{"formula": "monoclinic Al₂La₂S", "sg": "C2/m", "xc": "r2SCAN", "average DOS within approximately ±0.4 eV of the Fermi level [states/eV per atom]": 0.382, "maximum phonon frequency at Γ (simulation cell) [1/cm]": 413.8}
{"formula": "Rb2TiF4Cl2", "sg": "C2/m", "xc": "HSE06", "Debye temperature Θ_D from the average sound velocity [K]": 180.9}
{"formula": "tetragonal digallium pentatelluride (Ga₂Te₅)", "sg": "I4/m", "case": "under biaxial strain of -1.2% in the (001) plane", "xc": "PET-MAD-S 1.6 (machine-learned potential)", "lattice thermal conductivity at 300 K, averaged over x, y and z [W m⁻¹ K⁻¹]": 2.954, "lattice thermal conductivity perpendicular to the c axis at 300 K [W m⁻¹ K⁻¹]": 2.519, "κ_L,c(300 K) [W m⁻¹ K⁻¹]": 3.825, "orientation-averaged phonon thermal conductivity at 300 K for isotopically pure material [W m⁻¹ K⁻¹]": 3.014}
{"formula": "tetragonal ZrHf₂C₃", "sg": "I4/mmm", "xc": "PBEsol", "ΔE_f [eV atom⁻¹]": -1.0}
{"formula": "Ca4AsSe2Cl", "sg": "I4/mmm", "xc": "PBE0", "calculated electronic band gap [eV]": 3.0}
{"formula": "orthorhombic InZnScO₄", "sg": "Imma", "xc": "GW (G0W0@PBE)", "calculated minimum direct band gap [eV]": 3.901}
{"formula": "orthorhombic strontium hafnate (SrHfO₃)", "sg": "Cmcm", "xc": "r2SCAN", "longest Hf–neighbour distance in the first coordination sphere [Å]": 2.081}
{"formula": "fergusonite yttrium niobate", "sg": "C2/c", "measured": "a = 7.645, b = 10.999, c = 5.317 Å (structure refinement by Weitzel & Schröcke, on the paper's own axes), density = 5.57 g/cm³ (β-fergusonite, calculated from cell)", "xc": "HSE06", "unit cell dimension a [Å]": 7.040, "cell parameter along the b axis [Å]": 10.97, "c-axis lattice parameter [Å]": 5.069, "density ρ [g/cm^3]": 5.565, "mean nearest-neighbour (NN) spacing [Å]": 1.943, "conventional unit cell angle β [deg]": 131.5}